Calculated properties

Formula	Space group	Case	Method	Calculated band gap [eV]	measured
Sc2PBi	R-3m	(11-20) surface, 7.6 Å film	r2SCAN meta-GGA	0.00	-
CaYPt4Sn2	P-6m2	(11-20) surface, 6.8 Å film	HISS	0.00	-
ZrTa2WC4	I-4m2	(100) surface, 6.7 Å film	r2SCAN meta-GGA	0.00	-
Ni6SnTe2	I4mm	-	HSE06 hybrid DFT	0.00	-
HgZn₂S₂Te	No. 44	(100) surface, t_film = 4.0 Å	HISS+SOC	3.27	-
WMn₂Ga	No. 123	-	HSE06 hybrid DFT	0.00	-
MgSc4Al5	P4/mmm	(101) surface, 12.5 Å film	HSEsol	0.00	-
wurtzite InN	P63mc	(10-10) surface, 12.3 Å film	r2SCAN meta-GGA	0.35	bulk InN (P63mc): band gap 0.7 eV (photoluminescence)
ScAuZnAl	-	(110) thin film, ~9 Å thick, outermost Zn replaced by Li	rMS-RPBEl	0.00	-
lithium borocarbide	No. 194	-	revTPSS	0.88	-
CaMgAg₂Au₃	No. 5	-	HSE12s	0.00	-
AgTeI	No. 12	-	HISS+SOC	1.20	-